| formula | symmetry | case | method | remark | result | lab value |
|---|---|---|---|---|---|---|
| CdHg2STe2 | Imm2 | (100) surface, 4.5 Å film | DFT-r2SCAN | - | surface energy 0.19 J/m2 | - |
| Rh2ZnSn4 | #166 | - | r2SCAN+D3(BJ)-ATM | - | density of states within about 0.2 eV of the Fermi level 0.379 states/eV per atom | - |
| (110)-oriented MgO2 surface | #205 | 3.4 Å thin film | HISS | - | electron affinity 1.76 eV | - |
| TiS3 | #11 | chromium-for-titanium substitution, 1 out of 8 | DFT-HSE06 | - | calculated widest gap near the Fermi level 1.154 eV; calculated gap between filled and empty levels 1.154 eV; net spin moment of the cell 2 μB; largest spin moment on one atom 2.714 μB | undoped TiS3 (P21/m): band gap 0.9 eV (77 K, photocurrent spectroscopy) |
| perovskite NaUO3 | - | nitrogen-for-oxygen substitution (4-fold site), 1 out of 24 | MS0 | doubtful: it includes the strain energy of another functional's geometry | substitution energy 4.15 eV | - |
| (100)-oriented SrMgZnGe2 surface | #119 | 4.4 Å thin film | DFT-HSE06 | - | density of states within about 0.2 eV of the Fermi level 0.262 states/eV per atom | - |
| (100)-oriented NiNbO4 surface | #12 | 11.4 Å thin film | MACE-MPA-0 (machine-learned potential) | - | surface energy 1.25 J/m2 | - |
| Sc2Cu3 | #139 | - | AM05 | - | density of states within about 0.4 eV of the Fermi level 0.662 states/eV per atom | - |
| (11-20)-oriented RbBiF6 surface | #148 | 15.7 Å thin film | DFT-PBEsol | - | ionization potential 9.73 eV | - |
| Mo4NiCuAl10 | Pmmm | neutral Al vacancy (next to 6 Al, 2 Cu and 4 Mo), 32-atom cell, from the pure elements | DFT-PBEsol | - | formation energy 3.06 eV | - |
| Cd4HgS3Te2 | #8 | neutral vacant cadmium site (next to 3 S and 1 Te), 30-atom host supercell | DFT-PBEsol | doubtful | net spin moment of the cell 0.455 μB; largest spin moment on one atom 0.044 μB | - |
| TaZn3 | #123 | manganese-for-tantalum substitution, 1 out of 8 | DFT-PBEsol | - | density of states within about 0.4 eV of the Fermi level 0.304 states/eV per atom; spin polarisation near the Fermi level 7.93 %; net spin moment of the cell 3.201 μB; largest spin moment on one atom 3.099 μB | - |